{"formula": "orthorhombic CsHoZnTe₃", "sg": "Cmcm", "xc": "revPBE+D3", "average volume per atom [Å^3/atom]": 35, "experiment": "volume = 35.31 Å³/atom (153 K, diffraction)"}
{"formula": "rocksalt silver bromide", "xc": "vdW-DF2", "bulk modulus B0 [GPa]": 34, "experiment": "bulk modulus = 40.6 GPa"}
{"formula": "Li2Pt3B", "sg": "P4332", "xc": "vdW-DF3-opt2", "formation energy per atom [eV/atom]": -0.6}
{"formula": "zinc-blende GaSb", "sg": "F-43m", "xc": "r²SCAN+D3", "remark": "of the electrons alone, at long wavelengths", "optical index n": 3.89, "double refraction": 0.000, "experiment": "refractive index = 3.8 (at 10600 nm, 298 K)"}
{"formula": "triclinic NbBr₅ (niobium pentabromide)", "sg": "P-1", "xc": "vdW-DF3-opt2", "unit-cell parameter a [angstrom]": 6.443, "b [angstrom]": 7.019, "length of lattice vector c [angstrom]": 9.557, "lattice angle α [deg]": 108.88, "unit-cell angle β [deg]": 90.82, "angle between the a and b axes [deg]": 116.27}
{"formula": "calcium magnesium orthosilicate olivine", "xc": "r²SCAN+rVV10", "C33 [GPa]": 237, "C44 [GPa]": 65.6, "C66 [GPa]": 52.2}
{"formula": "monoclinic K₃Cr₂P₃S₁₂", "sg": "P2₁/c", "xc": "rVV10", "remark": "it relaxed far from the starting structure", "spin moment per Cr atom [μ_B]": 2.56}
{"formula": "Li2GeO3", "sg": "Cmc21", "xc": "vdW-DF-cx", "bulk modulus B0 [GPa]": 71}